{"formula": "monoclinic GaVO4", "sg": "P2/c", "xc": "GGA-PBEsol", "remark": "without LO-TO splitting", "highest Γ-point phonon frequency [1/cm]": 816}
{"formula": "orthorhombic CaMgSn2O6", "sg": "Imm2", "xc": "r²SCAN", "highest phonon frequency at q = 0 for the cell used in the calculation [1/cm]": 748.8}
{"formula": "rhombohedral ZnRhF6", "sg": "R-3", "case": "+2.4% biaxial strain in the (0001) plane, other dimensions held", "xc": "GGA-PBEsol", "net spin moment [Bohr magnetons per atom]": 0.12}
{"formula": "beta-AgMgSb", "experiment": "AgMgSb (I-4c2): volume 22.27 Å³/atom (diffraction)", "xc": "GGA-PBEsol", "mean atomic volume [Å³ per atom]": 21.6}
{"formula": "Ba4Au", "sg": "Pm-3m", "xc": "GGA-PBEsol", "E_f [eV atom⁻¹]": -0.29}
{"formula": "Y2TiIn2", "sg": "Immm", "case": "on the lattice of Y2ScIn2", "xc": "LAK", "electronic density of states near the Fermi level (within about 0.2 eV) [states/eV per atom]": 0.419, "spin polarization near the Fermi level [%]": 37.82, "largest on-site spin moment [μ_B]": 1.349}
{"formula": "Rb2MnI4", "sg": "I4/mmm", "case": "-1.5% biaxial strain in the (001) plane", "xc": "LDA", "calculated energy gap [eV]": 1.97}
{"formula": "cubic ZrPtGe", "sg": "F-43m", "case": "-4.5% biaxial strain in the (001) plane, other dimensions held", "xc": "DD-r2SCANH", "calculated energy gap [eV]": 1.67}
{"formula": "tetragonal Mg2SSe", "sg": "P-4m2", "case": "+1.2% uniaxial strain along [001]", "xc": "r²SCAN", "mean atomic volume [Å³ per atom]": 24.4}
{"formula": "tetragonal Sr3SiO5", "sg": "I4/mcm", "xc": "r²SCAN", "crystallographic density Dx [g/cm³]": 4.830, "⟨dNN⟩ [angstrom]": 2.038, "a-axis length [angstrom]": 6.867, "cell length c [angstrom]": 10.81, "average distance between Sr and its 8 nearest neighbours [angstrom]": 2.698}
{"formula": "hcp Ca", "xc": "GGA-PBEsol", "remark": "doubtful", "electronic density of states near the Fermi level (within about 0.2 eV) [states/eV per atom]": 1.256}
{"formula": "rhombohedral Co4As3PSeS3", "sg": "R3", "xc": "GW (G0W0 from HSE06)", "calculated energy gap [eV]": 2.26}
{"formula": "hexagonal close-packed Pd", "xc": "WC", "electronic density of states near the Fermi level (within about 0.2 eV) [states/eV per atom]": 2.413}
{"formula": "PbZn3Se3Te", "sg": "P3m1", "case": "on the lattice of CdZn3Se3Te", "xc": "r²SCAN", "remark": "without LO-TO splitting", "highest Γ-point phonon frequency [1/cm]": 230}
{"formula": "tetragonal Zr3Pd2Zn", "sg": "P4mm", "xc": "HSE", "electronic density of states near the Fermi level (within about 0.2 eV) [states/eV per atom]": 0.624}
{"formula": "monoclinic Ru2Rh", "sg": "C2/c", "xc": "HSE", "mean atomic volume [Å³ per atom]": 13.3}